Calculated properties

crystal & symmetry & system & functional & remark & result & lab value \\
\hline
trigonal HgSnS$_{2}$ & P3m1, #156 & $\mathrm{Br_{S}}$ (site 1 of 2), 1 in 18 & DFT-HSE06 & doubtful: it relaxed to a cell whose proportions differ from the given one's by over 8% & calculated largest energy gap near the Fermi level 0.435 eV; calculated energy gap between occupied and unoccupied states 0.000 eV & - \\
trirutile Ta$_{2}$ZnO$_{6}$ & - & $\mathrm{Ni_{Zn}}$, 1 in 4 & DFT-HSE06 & - & calculated largest energy gap near the Fermi level 4.450 eV; calculated energy gap between occupied and unoccupied states 4.450 eV; total spin magnetic moment of the cell 2 μ_B; largest atomic spin magnetic moment 1.762 μ_B & undoped Ta2ZnO6 (Pbcn): band gap = 4.36 eV \\
YAgSSe & Cmm2 & neutral S-on-Se antisite, 32-atom cell & DD-r2SCANH & - & calculated largest energy gap near the Fermi level 2.020 eV; calculated energy gap between occupied and unoccupied states 2.020 eV & - \\
orthorhombic CrZnScO$_{4}$ & Imma, #74 & $\mathrm{S_{O}}$ (next to 2 Cr, 1 Sc and 1 Zn), 1 in 16 & LDA+U & - & calculated largest energy gap near the Fermi level 2.248 eV; calculated energy gap between occupied and unoccupied states 2.248 eV & - \\
stannite Cu2HgSiTe4 & I-42m & Mn substituting for Hg, 1 in 4 & r2SCANh & - & calculated largest energy gap near the Fermi level 0.776 eV; calculated energy gap between occupied and unoccupied states 0.776 eV; total spin magnetic moment of the cell 5 μ_B; largest atomic spin magnetic moment 4.604 μ_B & - \\
GdAlO3 perovskite & Pnma & As substituting for Al, 1 in 8 & DFT-HSE06 & doubtful & calculated largest energy gap near the Fermi level 4.560 eV & undoped GdAlO3 (Pnma): optical gap = 7.08 eV (host exciton energy) \\
monoclinic NbTlOF$_{4}$ & C2, #5 & - & DFT-HSE06 & - & calculated largest energy gap near the Fermi level 4.944 eV; calculated energy gap between occupied and unoccupied states 4.944 eV & - \\
triclinic VNCl$_{4}$ & P$\bar{1}$, #2 & - & DD-r2SCANH & - & calculated largest energy gap near the Fermi level 3.586 eV; calculated energy gap between occupied and unoccupied states 3.586 eV & - \\